Task: estimate the rSCAN result for SiGe [P6_3/mmc].
Answer: volume 17.8 Å³/atom

Task: estimate the HSE06 hybrid DFT result for Pt2PbSrBa2O6 [Cm] ((010) in-plane biaxial strain of +0.8%).
Answer: volume 16.7 Å³/atom

Q: What does MS-PBEl give for Sn3PbTe3Se [Amm2]?
A: The volume is 31.5 Å³/atom.

Q: What does r2SCAN0 give for Rb3Sc2AlSb3H3 [R3]?
A: The volume is 29.7 Å³/atom.

Task: estimate the PET-OMat-S (machine-learned potential) result for SnZnPb2Se4 [R-3m].
Answer: volume 26.5 Å³/atom

Q: What does TPSS give for In2BP3 [I-4m2] (uniaxial [001] strain of -3%)?
A: The volume is 20.5 Å³/atom.

Q: What does DFT (PBEsol) give for CoAsTe [Pmn2_1]?
A: The volume is 17.9 Å³/atom.

Q: What does r2SCAN meta-GGA give for chalcopyrite copper indium sulfide [I-42d]?
A: The volume is 21.2 Å³/atom.
Experimentally, it has a volume of 21.20 Å³/atom (diffraction).

Task: estimate the r2SCAN+SOC result for NiHfP [P-6m2] ((0001) in-plane biaxial strain of -1.2%).
Answer: volume 14.1 Å³/atom

Task: estimate the MACE-MPA-0 (machine-learned potential) result for Cs2AgCl7 [I4/mmm].
Answer: volume 34.1 Å³/atom

Task: estimate the PET-OMAD-S (machine-learned potential) result for silver gallium oxide [I-42d].
Answer: volume 13.4 Å³/atom
When AgGaO2 (Pna21) is measured, the volume is 13.59 Å³/atom (293 K, diffraction).

Task: estimate the OFR2 result for TiCrCN [R3m] (at 7.5 GPa).
Answer: volume 9.0 Å³/atom